Calculations on Li2Ca2BrCl5 in #1 with r²SCAN yield a formation energy of -2.41 eV per atom. Calculations on the barium nickel tin germanide BaNiSn2Ge in #107 with MACE-MPA-0 (machine-learned potential) yield a lowest optical phonon at the zone centre (negative if imaginary) of 83.90 cm⁻¹. Calculations on intermetallic MgPt2Al in #123 (keeping the MgAu2Al lattice) with GGA-PBEsol yield a lowest optical phonon at the zone centre (negative if imaginary) of 65.08 cm⁻¹. Calculations on the barium tin lead oxide BaSnPbO3 in #9 with MACE-MPA-0 (machine-learned potential) yield a formation energy of -1.86 eV per atom. Calculations on intermetallic LiHfIrSn in #216 with GGA-PBEsol yield an elastic constant C44 of 110.6 GPa, a Poisson's ratio (Hill average) of 0.279, a longitudinal speed of sound in a polycrystal of 4.581 km/s, a transverse speed of sound in a polycrystal of 2.537 km/s and an elastic Debye temperature of 331.7 K. Calculations on WSTe in #160 (under biaxial strain of +2% in the (0001) plane) with r2SCAN+rVV10 yield an energy relative to the unstrained cell of 11.29 meV/atom and a mean in-plane stress, positive in tension of 4.088 GPa. Calculations on the cobalt platinum oxide CoPt3O6 in #65 (under 2 GPa) with HSE (remark: not the ground state) yield a calculated band gap of 1.30 eV. With PET-OMAD-S (machine-learned potential), we obtain for MgCN2 (magnesium cyanamide) in #12 a volume of 10.8 Å³ per atom. With r2SCAN+D3(BJ), we obtain for the barium zinc oxide Ba2ZnO3 in #15 a calculated band gap of 3.44 eV. With HSE, we obtain for Cu2ZnGeTe3S in Cm a formation energy of -0.35 eV per atom. Calculations on ZrSe in P63mc with r²SCAN yield a formation energy of -0.99 eV per atom. Calculations on B20 CoSi in P213 with GGA-PBEsol yield a shear modulus (Hill average) of 128.2 GPa, a Young's modulus (Hill average) of 326.9 GPa, an elastic constant C11 of 408.1 GPa, an elastic constant C12 of 158.9 GPa, an elastic constant C44 of 130.7 GPa and a Poisson's ratio (Hill average) of 0.275. When CoSi (P213) is measured, the C11 is 345.3 GPa (single crystal, 300 K), the C12 is 133.2 GPa (single crystal, 6.5 K, sound velocities) and the C44 is 118.5 GPa (single crystal, 6.5 K, sound velocities).